Compound & Space group & System & Theory & Remark & Result & experimental value \\
\hline
ZrMo3N4 & P-3m1, No. 164 & under 12 GPa & DFT-PBEsol & - & density of electronic states g(E) within roughly 0.2 eV on either side of the Fermi level 0.361 states/eV per atom & - \\
Cu7Co & Pmmm, No. 47 & - & DFT-PBE & - & E_form 0.06 eV/atom & - \\
SiC & P-6m2 & - & SevenNet-0 (machine-learned potential) & - & E − E(P3m1) 1166 meV per atom & - \\
LaSbN2I2 & Pmm2, No. 25 & under 1 GPa & vdW-DF & - & V/N 29.5 Å³ per atom & - \\
YAl3O6 & C2/m & - & MACE-MPA-0 (machine-learned potential) & - & Hill-averaged shear modulus GH 75.99 GPa; Hill-averaged Young's modulus 192.6 GPa; Hill-averaged Poisson ratio 0.267; polycrystalline P-wave velocity 7.947 km s⁻¹; speed of sound (shear waves, polycrystal) 4.479 km s⁻¹; Debye temperature from elastic wave velocities 654.3 K & - \\
SrSbBr & Fmmm, No. 69 & - & DFT-PBE & - & E_form -1.19 eV/atom & - \\
Na12Au2CuAgO8 & Amm2, No. 38 & - & MACE-MPA-0 (machine-learned potential) & - & V/N 18.3 Å³ per atom & - \\
Ge2As2Te5 & P-3m1, No. 164 & -1.2% (0001) biaxial strain & rev-vdW-DF2 & - & a 4.103 Å; c-axis lattice parameter 16.89 Å; theoretical density 6.293 g/cm^3; average nearest-neighbor distance ⟨dNN⟩ 2.902 Å; minimum first-shell coordination distance d_min of Te 2.844 Å; distance from tellurium to the furthest atom in its first coordination sphere 3.018 Å & unstrained Ge2As2Te5 (trigonal, P-3m1): a = 4.084, c = 17.01 Å, density = 6.3 g/cm³ (X-ray density) \\
Nb2WTaO8 & Pmmm, No. 47 & - & DFT-r2SCAN & doubtful: it includes the strain energy of another functional's geometry & E_form -2.50 eV/atom & - \\
ordered Mg0.25Cd0.25Zn0.5O & P3m1, No. 156 & P3m1-ordered, unlike-pair fraction 30% & DFT-PBEsol & - & theoretical density 5.344 g/cm^3; average nearest-neighbor distance ⟨dNN⟩ 1.991 Å; a 3.312 Å; c-axis lattice parameter 21.68 Å & - \\
SrSi (strontium monosilicide) & Pnma, No. 62 & - & MACE-MPA-0 (machine-learned potential) & - & V/N 27.6 Å³ per atom & SrSi (Cmcm): volume = 27.64 Å³/atom (diffraction) \\
Ta3VO10 & Amm2, No. 38 & shear strain of +1.5% between the [001] and [100] directions & DFT-PBEsol & - & strain energy -0.339 meV per atom; τ -0.185 GPa & - \\
LaIn2Sn & P4/mmm & on the lattice of LaSnPb2 & DFT-PBE & - & bulk modulus 36 GPa & - \\
BaCaTi2O6 & P4/mmm & at 12 GPa & DFT-r2SCAN & - & volume change -5.554 % & - \\
ZnFe2S4 & Fd-3m, No. 227 & - & revPBE & - & largest on-site spin moment 0.926 μB & - \\
PdNi3Ge4 & P2_1/m, No. 11 & - & MACE-MPA-0 (machine-learned potential) & - & E_form -0.33 eV/atom & - \\